With MS2, we obtain for IrRh3 in Pm-3m, No. 221 a density of states within about 0.2 eV of the Fermi level of 1.195 states/eV per atom and a mean Fermi velocity of 4.979 10⁵ m/s.
Calculations on TaTiCo2 in P4/mmm, No. 123 (-4.5% uniaxial strain parallel to [001]) with r²SCAN yield a density of states within about 0.2 eV of the Fermi level of 1.113 states/eV per atom, a mean Fermi velocity of 3.459 10⁵ m/s, an energy relative to the unstrained cell of 15.56 meV/atom and a uniaxial stress, positive in tension of -9.873 GPa.
Calculations on Hf3B2N in P-3m1, No. 164 with HSE yield a density of states within about 0.2 eV of the Fermi level of 0.223 states/eV per atom.
With LDA, we obtain for TaGe in Fm-3m a density of states within about 0.2 eV of the Fermi level of 0.639 states/eV per atom and a mean Fermi velocity of 5.789 10⁵ m/s.
In experiments on UCu2Si2 (I4/mmm), the ordered moment is 2 μB (for U, neutron powder diffraction). With GGA-PBEsol, we obtain for UCu2Si2 in P4/nmm a density of states within about 0.2 eV of the Fermi level of 1.557 states/eV per atom, a spin polarisation near the Fermi level of 77.66 % and a largest spin moment on one atom of 1.890 μB.
Calculations on Ti3FeCu in Fmmm, No. 69 with r²SCAN yield a density of states within about 0.2 eV of the Fermi level of 1.012 states/eV per atom.
Calculations on Rh3Al in Pmmn, No. 59 (in the Cu3Al lattice) with OFR2 yield a density of states within about 0.2 eV of the Fermi level of 0.761 states/eV per atom.
Calculations on Mn2Pd3Ni in C2/m (-2.4% uniaxial strain along [010]) with AM05 yield a density of states within about 0.2 eV of the Fermi level of 0.692 states/eV per atom, a spin polarisation near the Fermi level of -29.92 % and a largest spin moment on one atom of 3.920 μB.
With WC, we obtain for Sc2SbSe in R-3m, No. 166 (in the Sc2SbTe lattice) a density of states within about 0.2 eV of the Fermi level of 0.585 states/eV per atom and a mean Fermi velocity of 4.246 10⁵ m/s.
With vdW-DF3-opt2, we obtain for IrRh4 in I4/m, No. 87 a density of states within about 0.2 eV of the Fermi level of 1.259 states/eV per atom.
With SCAN, we obtain for Mg2La3Sn in Cmmm, No. 65 a density of states within about 0.2 eV of the Fermi level of 0.927 states/eV per atom.
With SCAN, we obtain for NiRh2Ti3 in P-3m1, No. 164 (in the NiRh2Al3 lattice) a density of states within about 0.2 eV of the Fermi level of 0.945 states/eV per atom.
With r2SCAN+rVV10, we obtain for TiIr in P4/mmm, No. 123 (-1.6% uniaxial strain parallel to [110]) a density of states within about 0.2 eV of the Fermi level of 0.868 states/eV per atom, a mean Fermi velocity of 4.560 10⁵ m/s, an energy relative to the unstrained cell of 2.070 meV/atom and a uniaxial stress, positive in tension of -2.946 GPa.
With MS-PBEl, we obtain for Hf5W4 in P-3m1 a density of states within about 0.2 eV of the Fermi level of 1.177 states/eV per atom.
Calculations on PdSn in P6/mmm, No. 191 (in the AgSn lattice) with SCAN+rVV10 (remark: doubtful) yield a density of states within about 0.2 eV of the Fermi level of 0.683 states/eV per atom.
Calculations on NiRu7 in P-6m2, No. 187 (under biaxial strain of -1.5% in the (10-10) plane, other dimensions fixed) with r²SCAN yield a density of states within about 0.2 eV of the Fermi level of 1.049 states/eV per atom, an energy relative to the unstrained cell of 15.67 meV/atom and a mean in-plane stress, positive in tension of -12.69 GPa.
With r²SCAN, we obtain for PtCo3 in Pm-3m, No. 221 (under biaxial strain of -2.4% in the (110) plane, other dimensions fixed) a density of states within about 0.2 eV of the Fermi level of 0.838 states/eV per atom, a mean Fermi velocity of 3.649 10⁵ m/s, a spin polarisation near the Fermi level of -68.24 % and a largest spin moment on one atom of 2.007 μB.
Calculations on AgPt4Zn3 in I4/mmm with HLE17 yield a density of states within about 0.2 eV of the Fermi level of 0.242 states/eV per atom.
Calculations on AgAl4 in R-3m, No. 166 (-2.4% uniaxial strain parallel to [1-100]) with HISS yield a density of states within about 0.2 eV of the Fermi level of 0.242 states/eV per atom, an energy relative to the unstrained cell of 4.504 meV/atom and a uniaxial stress, positive in tension of -3.443 GPa.
With r2SCAN+rVV10, we obtain for ZrMnSb in P4/nmm, No. 129 a density of states within about 0.2 eV of the Fermi level of 0.564 states/eV per atom.
Calculations on infinite-layer PrNiO2 with LDA (VWN) yield a density of states within about 0.2 eV of the Fermi level of 2.441 states/eV per atom, a mean Fermi velocity of 0.736 10⁵ m/s, a spin polarisation near the Fermi level of 88.67 % and a largest spin moment on one atom of 1.900 μB.
With AM05, we obtain for Cs2Zn2SbP in P-6m2, No. 187 (in the Cs2Zn2AsP lattice) a density of states within about 0.2 eV of the Fermi level of 0.093 states/eV per atom.
Calculations on CS2 in P63/mmc, No. 194 (under 1.5 GPa) with SCAN yield a density of states within about 0.2 eV of the Fermi level of 0.563 states/eV per atom.
Calculations on IrIn4 in Im-3m, No. 229 with HSEsol (remark: doubtful) yield a density of states within about 0.2 eV of the Fermi level of 0.647 states/eV per atom.